Crystal & Space group & System & Theory & Remark & Result & experiment \\
\hline
Mg3PtPd & Cmcm & - & GGA-PBEsol & - & density of states N(E) averaged over approximately E$_F$ ± 0.2 eV 0.363 states/eV per atom & - \\
Hf$_2$TaAu & P4/mmm, #123 & - & SG4 & - & density of states N(E) averaged over approximately E$_F$ ± 0.2 eV 0.865 states/eV per atom; Fermi-surface average of v$_F$ 3.932 10⁵ m/s & - \\
PtAu & Cmmm, #65 & - & HSE & - & density of states N(E) averaged over approximately E$_F$ ± 0.2 eV 0.402 states/eV per atom; Fermi-surface average of v$_F$ 9.272 10⁵ m/s & - \\
NiCuF6 & R-3 & (11-20) surface, 9.7 Å film & GGA-PBEsol & - & density of states N(E) averaged over approximately E$_F$ ± 0.2 eV 0.396 states/eV per atom; spin polarization near the Fermi level -80.13 %; maximum local spin moment 1.799 μ_B & - \\
(11-20) SrCu surface & R-3m, #166 & 4.3 Å film & optB88-vdW & doubtful & density of states N(E) averaged over approximately E$_F$ ± 0.2 eV 0.487 states/eV per atom & - \\
(1 0 0) YCu$_2$Zn surface & Pnma, #62 & 6.8 Å film & DFT-LDA & - & density of states N(E) averaged over approximately E$_F$ ± 0.2 eV 0.558 states/eV per atom & - \\
(1 1 0) TiPd$_4$ surface & I4/m, #87 & 13.1 Å film & r²SCAN+SOC & - & density of states N(E) averaged over approximately E$_F$ ± 0.2 eV 0.854 states/eV per atom & - \\
ScPd2Sn & - & (10-10) film, about 12 Å thick (on the ordered crystal's own axes) & HSE & - & density of states N(E) averaged over approximately E$_F$ ± 0.2 eV 0.374 states/eV per atom & - \\
Y$_3$IrAu$_2$In$_3$ & P-62m, #189 & - & LDA (VWN) & - & density of states N(E) averaged over approximately E$_F$ ± 0.2 eV 0.703 states/eV per atom & - \\
Bi3SeS3 & P21/m & (010) surface, 9.6 Å film & PBEsol+D3(BJ) & - & density of states N(E) averaged over approximately E$_F$ ± 0.2 eV 0.175 states/eV per atom & - \\
IrIn$_3$ & Cmcm, #63 & - & HSE & - & density of states N(E) averaged over approximately E$_F$ ± 0.2 eV 0.292 states/eV per atom & - \\
CaLa2Pd & Pnma & (100) surface, 11.1 Å film & r²SCAN & - & density of states N(E) averaged over approximately E$_F$ ± 0.2 eV 1.187 states/eV per atom & - \\
(0 0 1) ScHfAg surface & Pnma, #62 & 18.1 Å film & DFT-LDA & - & density of states N(E) averaged over approximately E$_F$ ± 0.2 eV 1.562 states/eV per atom & - \\
(0 0 1) YNiAl$_3$ surface & Pnma, #62 & 10.6 Å film & GGA-PBEsol & - & density of states N(E) averaged over approximately E$_F$ ± 0.2 eV 0.482 states/eV per atom & - \\
TaCrN & P31m & (10-10) surface, 8.7 Å film & HSE & - & density of states N(E) averaged over approximately E$_F$ ± 0.2 eV 0.230 states/eV per atom; spin polarization near the Fermi level 31.30 %; maximum local spin moment 2.789 μ_B & - \\
(1 1 0) Co$_2$ZnGe surface & P4/mmm, #123 & 6.0 Å film & HSE & - & density of states N(E) averaged over approximately E$_F$ ± 0.2 eV 0.412 states/eV per atom & - \\
(1 0 0) YScSb$_2$ surface & Pmmn, #59 & 8.4 Å film & r²SCAN & - & density of states N(E) averaged over approximately E$_F$ ± 0.2 eV 0.159 states/eV per atom & - \\
YIr$_2$P$_2$ & - & (100) surface slab, about 8 Å thick (on the ordered crystal's own axes), with Rh for the outermost Ir & r²SCAN & - & density of states N(E) averaged over approximately E$_F$ ± 0.2 eV 0.371 states/eV per atom & - \\
(0001) InSn$_3$ surface & P6$_3$/mmc, #194 & 8.2 Å film & r²SCAN & doubtful & density of states N(E) averaged over approximately E$_F$ ± 0.2 eV 0.597 states/eV per atom & - \\
MnPd2Sn & Fm-3m & - & r²SCAN & - & density of states N(E) averaged over approximately E$_F$ ± 0.2 eV 0.377 states/eV per atom; Fermi-surface average of v$_F$ 8.399 10⁵ m/s; spin polarization near the Fermi level -9.76 %; maximum local spin moment 4.293 μ_B & ordered moment 4.23 μB (for Mn, magnetic and neutron diffraction study) \\
TaPd & P4/mmm & (110) surface, 11.8 Å film & GGA-PBEsol & - & density of states N(E) averaged over approximately E$_F$ ± 0.2 eV 0.891 states/eV per atom & - \\
(10-10) Ca$_3$RhGa$_3$Ge$_2$ surface & P-62m, #189 & 17.8 Å film & optB88-vdW & - & density of states N(E) averaged over approximately E$_F$ ± 0.2 eV 0.603 states/eV per atom & - \\
Ir3Zn & I4/mmm & (100) surface, 9.6 Å film & GGA-PBEsol & - & density of states N(E) averaged over approximately E$_F$ ± 0.2 eV 0.962 states/eV per atom & - \\
Mg$_5$Zr$_4$ & - & (101) surface slab, about 8 Å thick ({103} on the underlying tetragonal axes), with In for the outermost Mg & vdW-DF3-opt1 & - & density of states N(E) averaged over approximately E$_F$ ± 0.2 eV 0.869 states/eV per atom & - \\
LaRuIn4 & - & (001) film, about 15 Å thick (on the ordered crystal's own axes), with Al for the outermost In & GGA-PBEsol & doubtful: the average over energy may be far from the value at the Fermi level itself, and can even change the other way & density of states N(E) averaged over approximately E$_F$ ± 0.2 eV 0.532 states/eV per atom & - \\
Ti$_2$MoAl$_3$ & Cmmm, #65 & - & GGA-PBEsol & - & density of states N(E) averaged over approximately E$_F$ ± 0.2 eV 0.682 states/eV per atom; Voigt–Reuss–Hill shear modulus 73.28 GPa; VRH-averaged elastic modulus E 187.1 GPa; Hill-averaged Poisson ratio 0.277; longitudinal sound speed in the polycrystalline material 6.950 km s⁻¹; shear sound speed (polycrystalline) 3.862 km s⁻¹ & - \\
(1 0 0) PbTe$_3$ surface & P4/nmm, #129 & 11.2 Å film & HSE12 & - & density of states N(E) averaged over approximately E$_F$ ± 0.2 eV 0.218 states/eV per atom & - \\
(3 1 1) Ag surface & Fm-3m, #225 & 8.6 Å film & TM & - & density of states N(E) averaged over approximately E$_F$ ± 0.2 eV 0.323 states/eV per atom & - \\
MgLa2 & Cmcm & (100) surface, 5.7 Å film & r²SCAN+D4 & - & density of states N(E) averaged over approximately E$_F$ ± 0.2 eV 1.347 states/eV per atom & - \\
(0 1 0) Y$_6$In$_5$Ga surface & Cmmm, #65 & 15.6 Å film & r²SCAN & - & density of states N(E) averaged over approximately E$_F$ ± 0.2 eV 0.634 states/eV per atom & - \\
AgSn & I4/m, #87 & - & r²SCAN+D3(BJ) & - & density of states N(E) averaged over approximately E$_F$ ± 0.2 eV 0.362 states/eV per atom & - \\
MoFePtNi & I-4m2, #119 & - & HSE12s & - & density of states N(E) averaged over approximately E$_F$ ± 0.2 eV 0.547 states/eV per atom; spin polarization near the Fermi level -17.41 %; maximum local spin moment 3.520 μ_B & - \\